DFT results

According to r2SCAN meta-GGA, the neutral Al<sub>Ni</sub> defect in Nb<sub>2</sub>NiAl<sub>3</sub> [P6<sub>3</sub>/mmc, hexagonal] (36-atom cell) has an average outward breathing displacement of the defect's nearest neighbours of 0.121 Å and a maximum change in position of a host atom of 0.132 Å.
According to r2SCAN meta-GGA, Al substituting for Ge in CdSnGeO4 [Pmc21] (1 in 4) (remark: doubtful: it includes the strain energy of another functional's geometry) has a ΔE<sub>sub</sub> of -3.37 eV.
At the PET-MAD-S 1.6 (machine-learned potential) level, PbHg<sub>4</sub>Se<sub>5</sub> [Imm2, orthorhombic] shows a cell volume per atom of 31.5 Å^3/atom.
At the PET-OMAD-S (machine-learned potential) level, Ag<sub>3</sub>AsS<sub>4</sub> (silver tetrathioarsenate) [Pmn2<sub>1</sub>, orthorhombic] shows a cell volume per atom of 21.8 Å^3/atom. Experiment gives it a volume of 22.33 Å³/atom (diffraction).
At the r2SCAN meta-GGA level, the La<sub>Ba</sub> defect in Ba<sub>2</sub>PbB<sub>6</sub>O<sub>12</sub> [R-3, rhombohedral] (1 in 4) shows an a-axis lattice constant of 7.153 Å, a cell length c of 19.79 Å, a doped-site bond distance d<sub>avg</sub>, averaged over the 6 nearest neighbours of 2.463 Å and an atomic volume change ΔΩ/Ω<sub>0</sub> of 3.746 %.
According to vdW-DF3-opt1, the neutral Pd<sub>i</sub> defect in Ba<sub>2</sub>SrPd<sub>9</sub> [C2/m, monoclinic] (36-atom cell, from the pure elements) (remark: doubtful: it includes the strain energy of another functional's geometry) has an energy of formation of 1.63 eV.
According to MS-B86bl, the neutral H<sub>i</sub> defect in BaRuSbO<sub>6</sub> [P312, trigonal] (27-atom cell, from the pure elements) (remark: doubtful: it includes the strain energy of another functional's geometry) has an energy of formation of -0.37 eV.
According to GGA-PBEsol, the neutral V<sub>In</sub> defect (site 3 of 5) in Ba<sub>2</sub>AgIn<sub>7</sub> [P-4m2, tetragonal] (30-atom cell, from the pure elements) has an energy of formation of 0.81 eV.
According to r²SCAN+D3(BJ), the neutral V<sub>Pt</sub> defect (next to 4 Mg and 5 Sc) in MgSc<sub>3</sub>Pt<sub>2</sub> [Pmc2<sub>1</sub>, orthorhombic] (24-atom cell) has an average DOS within approximately ±0.4 eV of the Fermi level of 0.843 states/eV per atom.
At the r2SCAN meta-GGA level, the (100) surface of Ba2HgSb2 [Cmc21] (7.3 Å film) shows an electron affinity of 2.94 eV.
According to r2SCAN meta-GGA, a sheet of NaH<sub>2</sub>I [P2<sub>1</sub>/m, monoclinic] (3 layers) has a calculated min. direct gap of 5.210 eV.
At the MS-B86bl level, BaMgAu<sub>2</sub>Al<sub>2</sub> [P-3m1, trigonal] shows an average DOS within approximately ±0.4 eV of the Fermi level of 0.411 states/eV per atom.